We ran B1WC on Hf2ZrTi2S10 (P3m1) and found that its theoretical widest gap near the Fermi level is 1.143 eV and its theoretical gap between filled and empty levels is 1.143 eV.
When RbCrS2O8 (P-3) is calculated with mBEEF, the theoretical widest gap near the Fermi level is 3.018 eV and the theoretical gap between filled and empty levels is 3.018 eV.
We ran DFT (PBEsol) on neutral v(Cd) (site 2 of 6) in Cd2SSe (Pmm2) (32-atom supercell) and found that its theoretical widest gap near the Fermi level is 0.889 eV and its theoretical gap between filled and empty levels is 0.000 eV.
We ran AM05 on P(Te) (site 2 of 3) in Mg2Cd2SeTe3 (C2) (on 1 of 12 sublattice sites) and found that its theoretical widest gap near the Fermi level is 1.135 eV and its theoretical gap between filled and empty levels is 0.000 eV.
When Br(Se) in MgCdZn2Se4 (I-42m) (on 1 of 16 sublattice sites) is calculated with HSE06 hybrid DFT, the theoretical widest gap near the Fermi level is 2.189 eV and the theoretical gap between filled and empty levels is 0.000 eV.
We ran HSE06 hybrid DFT on Li6UO6 (R-3m) and found that its theoretical widest gap near the Fermi level is 4.106 eV and its theoretical gap between filled and empty levels is 4.106 eV.
We ran HISS on NaMg2InSe4 (I-42m) and found that its theoretical widest gap near the Fermi level is 3.401 eV and its theoretical gap between filled and empty levels is 3.401 eV.
When SrBi2O4 (C2/m) is calculated with MGGAC, the theoretical widest gap near the Fermi level is 3.407 eV and the theoretical gap between filled and empty levels is 3.407 eV.
We ran r2SCAN meta-GGA on neutral Th(K) (4-fold site) in K4ThO4 (C2/m) (27-atom supercell) (remark: doubtful) and found that its theoretical widest gap near the Fermi level is 1.858 eV and its theoretical gap between filled and empty levels is 0.108 eV.
When As(S) (site 1 of 5) in Cd5ZnS5Se (Cm) (6.67% As doping) is calculated with HSE06 hybrid DFT, the theoretical widest gap near the Fermi level is 1.076 eV, the theoretical gap between filled and empty levels is 0.414 eV, the net spin moment of the cell is 1 μB and the largest spin moment on one atom is 0.316 μB.
Measurements on Ni2Mo3O8 (P63mc) find a band gap of 1.7 eV (polar hexagonal A2Mo3O8 (kamiokite type), single crystal, optical transmittance) and an ordered moment of 1.1 μB (hexagonal, polar honeycomb M2Mo3O8 type, single crystal, for Ni, 2 K, single-crystal neutron diffraction). When Ni2Mo3O8 (P63mc) is calculated with HSE06 hybrid DFT, the theoretical widest gap near the Fermi level is 2.756 eV, the theoretical gap between filled and empty levels is 2.756 eV and the largest spin moment on one atom is 1.742 μB.
When Ga2Al5P4As3 (R3m) is calculated with HSE06 hybrid DFT, the theoretical widest gap near the Fermi level is 1.827 eV and the theoretical gap between filled and empty levels is 1.827 eV.
We ran BEEF-vdW on As(Al) in cubic double perovskite Sr2AlTaO6 (on 1 of 4 sublattice sites) (remark: doubtful) and found that its theoretical widest gap near the Fermi level is 1.834 eV.
We ran HSE06 hybrid DFT on neutral Ga(Al) (site 3 of 3) in GaAl5P6 (P-4m2) (48-atom supercell) and found that its theoretical widest gap near the Fermi level is 2.275 eV and its theoretical gap between filled and empty levels is 2.275 eV.
Experiment gives LiNbO3 (R3c) an optical gap of 3.9 eV (single crystal, 298 K, approximate, absorption edge near 320 nm, undoped, unreduced). We ran DD-r2SCANH on Zn substituting for Nb in ilmenite-type LiNbO3 (R-3) (12.5% Zn) (remark: doubtful) and found that its theoretical widest gap near the Fermi level is 3.068 eV.
When Sr(Lu) in fergusonite LuNbO4 (C2/c) (on 1 of 4 sublattice sites) is calculated with HSE06 hybrid DFT, the theoretical widest gap near the Fermi level is 4.941 eV, the theoretical gap between filled and empty levels is 0.000 eV, the net spin moment of the cell is 1 μB and the largest spin moment on one atom is 0.166 μB.
We ran HSE06 hybrid DFT on a neutral Al-on-In antisite (site 2 of 3) in In3Ga4AlSb8 (Cm) (48-atom cell) and found that its theoretical widest gap near the Fermi level is 0.339 eV and its theoretical gap between filled and empty levels is 0.339 eV.
We ran DFT (PBEsol) on CaAl2O4 (P2_1/m) and found that its theoretical widest gap near the Fermi level is 5.116 eV and its theoretical gap between filled and empty levels is 5.116 eV.
We ran DD-r2SCANH on S(O) (site 1 of 4) in SrGa4O7 (C2/c) (on 1 of 14 sublattice sites) and found that its theoretical widest gap near the Fermi level is 4.452 eV and its theoretical gap between filled and empty levels is 4.452 eV.
Experimentally, undoped Mg2PN3 (Cmc21) has a band gap of 5.3 eV (powder, N K-edge X-ray emission and absorption spectroscopy). When Mn(Mg) in Mg2PN3 (Cmc2_1) (on 1 of 16 sublattice sites) is calculated with r2SCAN+rVV10, the theoretical widest gap near the Fermi level is 2.868 eV and the theoretical gap between filled and empty levels is 2.868 eV.
When B(Si) in BaAg2SiSTe3 (Cm) (on 1 of 4 sublattice sites) is calculated with HSE06 hybrid DFT, the theoretical widest gap near the Fermi level is 1.244 eV and the theoretical gap between filled and empty levels is 0.000 eV.
As measured, undoped BaTiO3 (tetragonal, P4mm) has a band gap of 3.3 eV. When Mo(Ti) in rhombohedral BaTiO3 (R3m) (on 1 of 7 sublattice sites) is calculated with HSE06 hybrid DFT, the theoretical widest gap near the Fermi level is 2.698 eV and the theoretical gap between filled and empty levels is 0.000 eV.
We ran HSE06 hybrid DFT on neutral Pb(i) in SrPbTeO6 (P312) (27-atom supercell) and found that its theoretical widest gap near the Fermi level is 2.416 eV and its theoretical gap between filled and empty levels is 2.416 eV.
We ran HSE06 hybrid DFT on InTaO4 (Pnc2) and found that its theoretical widest gap near the Fermi level is 5.118 eV and its theoretical gap between filled and empty levels is 5.118 eV.
When B(C) (4-fold site) in Ca3C3Cl2 (Cmcm) (8.33% B doping) is calculated with HSE12 (remark: doubtful: a hybrid seldom loses a moment, so this one has probably kept a false state from its start), the theoretical widest gap near the Fermi level is 1.849 eV, the theoretical gap between filled and empty levels is 0.000 eV, the net spin moment of the cell is 0.000 μB and the largest spin moment on one atom is 0.000 μB.
When Ba2MgB2O6 (R-3m) is calculated with optB86b-vdW, the theoretical widest gap near the Fermi level is 4.889 eV and the theoretical gap between filled and empty levels is 4.889 eV.
We ran PBEsol+U on O(H) in Cs2LiMnH6 (P-3m1) (16.7% O doping) and found that its theoretical widest gap near the Fermi level is 1.429 eV and its theoretical gap between filled and empty levels is 1.429 eV.
When Ge(C) (site 6 of 6) in Si2C3 (Cm) (on 1 of 30 sublattice sites) is calculated with DFT-LDA, the theoretical widest gap near the Fermi level is 0.668 eV and the theoretical gap between filled and empty levels is 0.668 eV.
We ran DFT-LDA on neutral v(Ge) in Sr4GeS5 (I4) (40-atom supercell) (remark: doubtful) and found that its theoretical widest gap near the Fermi level is 1.390 eV.
We ran r2SCAN meta-GGA on P(Te) (site 1 of 5) in Cd6STe5 (P3m1) (on 1 of 15 sublattice sites) (remark: doubtful) and found that its theoretical widest gap near the Fermi level is 0.668 eV.
When tetragonal KNbO3 is calculated with revM06, the theoretical widest gap near the Fermi level is 5.011 eV and the theoretical gap between filled and empty levels is 5.011 eV.
In experiments on CdS (P63mc), the band gap is 2.5 eV (wurtzite). When wurtzite CdS (P63mc) is calculated with r2SCAN0, the theoretical widest gap near the Fermi level is 3.168 eV and the theoretical gap between filled and empty levels is 3.168 eV.